Formula; Space group; experiment; Method; Remark; Bulk modulus B0 [GPa]
cubic perovskite KMnF3; Pm-3m; bulk modulus 64.89 GPa (perovskite, single crystal, 298 K, adiabatic, ultrasonic pulse); MS2; -; 69
β-lead fluoride; -; bulk modulus 63 GPa (at 296 K, from adiabatic elastic data); optB88-vdW; -; 73
C15 yttrium dialuminide; -; bulk modulus 80 GPa; rVV10; -; 82
spodumene (LiAlSi₂O₆); -; bulk modulus 145 GPa (resonant ultrasound spectroscopy); optB88-vdW; -; 140
reedmergnerite (NaSi₃BO₈); -; bulk modulus 69.8 GPa (triclinic feldspar, B ordered in T1o, single crystal, 300 K, high-pressure single-crystal X-ray diffraction); LAK, Reuss's bound, as under hydrostatic pressure; -; 77
AlB2-type tantalum diboride; P6/mmm, no. 191; bulk modulus 336.3 GPa (AlB2-type hexagonal, powder, equation of state from high-pressure X-ray diffraction); BEEF-vdW; -; 306
NaI; Fm-3m; bulk modulus 15 GPa (shock wave); B3LYP; -; 14
cubic Laves phase GdAl₂; -; bulk modulus 78 GPa; DFT (PBEsol); -; 81
aluminum; -; bulk modulus 70 GPa (typical value); optB88-vdW; -; 70
Re₂P; Pnma, no. 62; bulk modulus 304 GPa (powder); PET-OMAD, Reuss's bound at 300 K, on a structure that the potential relaxed and DFT didn't; -; 281
α-bismuth selenide; -; bulk modulus 32.9 GPa (powder, equation-of-state fit); r2SCAN meta-GGA; -; 23
Co3Al2Si3O12; Ia-3d; -; rev-vdW-DF2; -; 174
BaV₆O₁₁; P6₃/mmc, no. 194; -; AM05; -; 185
alpha-BeH2; Ibam; -; revPBE+D3; -; 31
CuSe3Br; Pmna; -; vdW-DF-cx; -; 25
magnetite (iron(II,III) oxide); -; bulk modulus 180 GPa (magnetite, single crystal, isothermal, natural crystal, single-crystal X-ray diffraction); revPBE+D3; D3 may have made this false; 171
thallium chloride; Pm3̄m, no. 221; bulk modulus 23.8 GPa; optB86b-vdW; -; 28
orthorhombic gadolinium orthoferrite; -; bulk modulus 182.9 GPa (orthorhombic perovskite, single crystal, high-pressure single-crystal X-ray diffraction); r2SCAN+rVV10; -; 196
C14 Laves phase TiCr₂; -; bulk modulus 159 GPa (C14); MS2; -; 216
half-Heusler GdPdBi; -; -; DFT (PBE); -; 75
terbium vanadate; I4₁/amd, no. 141; bulk modulus 122 GPa (zircon, powder, 300 K, high-pressure synchrotron XRD); MS2; -; 141
malayaite (CaSnSiO₅); -; -; BEEF-vdW, Reuss's bound, as under hydrostatic pressure; -; 103
Ta₄AlC₃ MAX phase; -; bulk modulus 261 GPa (high-pressure X-ray diffraction); PET-OMat, Reuss's bound at 300 K, on a structure that the potential relaxed and DFT didn't; -; 224
Bi2Ge3O9; P63/m; -; HSEsol; -; 48
gray arsenic; -; bulk modulus 59 GPa; OFR2, Reuss's bound, as under hydrostatic pressure; -; 42
kosmochlor (NaCrSi₂O₆); -; bulk modulus 134 GPa (with a fitted pressure derivative of 2.0, by high-pressure x-ray diffraction, on a single crystal); vdW-DF3-opt2; -; 122
hexagonal chromium monohydride; P6₃/mmc, no. 194; bulk modulus 248 GPa (298 K, DAC XRD compression); vdW-DF-cx; -; 265
scheelite-type lead molybdate; -; bulk modulus 64 GPa (scheelite, 298 K, isothermal, K' fixed at 4, high-pressure X-ray diffraction); vdW-DF-cx; -; 74
karrooite (magnesium dititanate); Cmcm, no. 63; bulk modulus 158 GPa (karrooite, pseudobrookite type, disordered cations, isothermal, K' fixed at 4, high-pressure X-ray diffraction); DFT (PBE); -; 161
dimolybdenum nitride; I4₁/amd, no. 141; Mo2N (phase not stated): bulk modulus 301 GPa; DFT-LDA; -; 335
magnesium oxide; -; bulk modulus 162.2 GPa (periclase, adiabatic, ultrasonic); r2SCANh; -; 171
chromium aluminum carbide MAX phase; -; bulk modulus 165 GPa (powder, synchrotron X-ray diffraction in diamond-anvil cell); vdW-DF-cx; -; 186